With PET-OMAD-S (machine-learned potential), we obtain for L12 TiAl3 (space group Pm-3m) a Debye temperature from elastic wave velocities of 546.7 K. In the lab, TiAl3 (I4/mmm) shows a Debye temperature of 681 K (single crystal, 295 K, from elastic constants, ultrasonic velocities).
Calculations on L11 PtAg (space group R-3m) with SevenNet-l3i5 (machine-learned potential) yield a formation energy per atom of -0.05 eV per atom.
With DFT-PBEsol, we obtain for β-strontium cyanamide (remark: doubtful) a Tr(κ_L)/3 at 300 K of 9.944 W m-1 K-1, a 300 K lattice thermal conductivity (LTC) transverse to the c axis of 9.505 W m-1 K-1, a c-axis lattice thermal conductivity at 300 K of 10.82 W m-1 K-1 and an isotopically pure lattice thermal conductivity κ_pure at 300 K, averaged over x, y and z of 9.981 W m-1 K-1.
Calculations on 211 MAX phase Nb₂AlC with DFT (r2SCAN) yield a volume of 14.5 Å³ per atom.
With PET-MAD-S 1.6 (machine-learned potential), we obtain for LiGa2Ge (space group Fm-3m) a volume of 17.6 Å³ per atom.
With DFT-PBEsol, we obtain for rutile tin dioxide a theoretical minimum direct energy gap of 0.917 eV. Experiment gives SnO2 (P42/mnm) a band gap of 3.5 eV (rutile).
Calculations on NaLi7Se4 (space group P-43m) with WC (remark: doubtful: it includes the strain energy of another functional's geometry) yield a mixing energy relative to Li₂Se and Na₂Se in the Fm3̄m structure of 25.41 meV per atom.
With AM05, we obtain for Ag₂Ga₃ (space group P3̄m1) a D(E) averaged from about 0.2 eV below to about 0.2 eV above E_F of 0.407 states/eV per atom.